Simulation summary

| Crystal | Symmetry | System | Theory | Theoretical electronic band gap [eV] | experiment |
|---|---|---|---|---|---|
| Cu₃TaTe₃Se | R3m, #160 | +2.4% biaxial strain in the (10-10) plane | GGA-PBE | 1.0 | - |
| PtRh₂Ni₃Al₆ | Pmm2, #25 | - | revPBE | 0.0 | - |
| aluminum phosphide | F-43m, #216 | on the lattice of AlAs | r2SCAN+D3(BJ) | 2.1 | unstrained AlP (zincblende, F-43m): band gap = 2.52 eV (300 K, indirect) |
| Pb₂HfTiO₆ | P4/mmm, #123 | - | HSE06 hybrid DFT | 2.8 | - |
| zinc-blende BP | F-43m | -1% uniaxial strain along [111] | GGA-PBEsol | 1.0 | unstrained BP (adamantine, F-43m): band gap = 2.0 eV (300 K) |
| ReSSe | P6₃mc, #186 | - | HSE06 hybrid DFT | 0.0 | ReSSe (alloy, P-1): optical gap = 1.39 eV (exciton peak in optical absorption) |
| Hf2ZrSiS8 | Pmm2 | at 4.5 GPa | GGA-PBEsol | 0.3 | - |
| WMoRu₅Ir | Amm2, #38 | +2.4% shear strain between [100] and [001] | DFT-LDA | 0.0 | - |
| ordered Ge₀.₅Sn₀.₅O₂ | P2₁/c, #14 | - | PBE+D3(BJ) | 0.8 | - |
| BaSrZr2O6 | Amm2 | +1% biaxial strain in the (001) plane | GGA-PBE | 3.1 | - |
| HfSi₅Ge₆ | P3m1, #156 | - | HSEsol | 0.5 | - |
| HfZr₄C₂N₃ | R-3m, #166 | - | GGA-PBEsol | 0.0 | - |
| yttrium orthoaluminate | R-3c, #167 | -0.5% biaxial strain in the (0001) plane | GGA-PBE | 5.2 | - |
| ordered Mg₀.₅Zn₀.₅O | P3m1, #156 | - | DFT-LDA | 1.8 | Mg0.5Zn0.5O (alloy): band gap = 4.5 eV (film) |
| Mo₃ReS₇Te | Cm, #8 | - | PBE+D3(BJ) | 0.0 | - |
| ordered InAs₀.₇₅Sb₀.₂₅ | Amm2, #38 | - | vdW-DF-C09 | 0.0 | - |